1. ClNTi₂ in P-6m2, #187: DFT-PBE length of lattice vector a 2.994 Å, unit cell dimension c 6.449 Å, density ρ 4.815 g/cc, nearest-neighbor distance averaged over all atoms 2.271 Å
2. siderite (CFeO₃) in R-3c, #167, under biaxial strain of +0.8% in the (0001) plane: DFT-PBEsol volume 9.5 Å^3/atom [experimental value: unstrained CFeO3 (R-3c): volume 9.76 Å³/atom (diffraction)]
3. cubic KNbO₃: HSE06@PBE computed E_gap 3.42 eV
4. WMoS4, sheet, +0.5% uniaxial strain in its plane, at right angles to a shortest lattice vector: CHGNet 0.3.0 (machine-learned potential) E_strain 0.120 meV/atom, σ2D (uniaxial, tensile positive) 0.270 N/m
5. La₂MnO₆Sc in P4/mmm, #123, P = 3 GPa: DFT-PBEsol total magnetic moment per atom 0.33 μB/atom
6. AlBN2 in P3m1, at 20 GPa: DFT-PBE static k value 8.9
7. K4OI2 in I4/mmm, +1% biaxial strain in the (100) plane: DFT-PBE E_strain 0.555 meV/atom, mean in-plane stress σ∥ (positive = tensile) 0.284 GPa
8. Ba₂HfTe₄ in I4/mmm, #139: PET-OMat-S (machine-learned potential) volume 38.9 Å^3/atom
9. zinc-blende NbN in F-43m: r²SCAN+rVV10 (remark: doubtful: it includes the strain energy of another functional's geometry) energy relative to wurtzite 41.57 meV/atom
10. PtCuAl in P3m1: EAM (force field) (remark: doubtful: it relaxed to a cell whose proportions differ from the given one's by over 8%) bulk modulus K 148 GPa
11. CoNiRuSi₆ in P3m1, #156, P = 5 GPa: DFT-PBE volume 13.4 Å^3/atom
12. C₆GeSi₅ in P31m, #157: GFN1-xTB (tight binding) average electron effective mass 0.51 m0
13. GeSc₂Te₄, two-dimensional structure: DFT-PBE electron affinity (EA) 4.49 eV
14. AuPdSn₈ in C222, #21: DFT-PBEsol volume 24.2 Å^3/atom
15. Mn2SeTe in P-6m2, on the lattice of Mn2STe: DFT-PBE average band velocity magnitude at EF 3.479 10⁵ m/s, largest atomic spin magnetic moment 3.828 μ_B
16. CdGe₂MgO₆ in R3, #146: DFT-HSE06 computed minimum vertical band gap 4.059 eV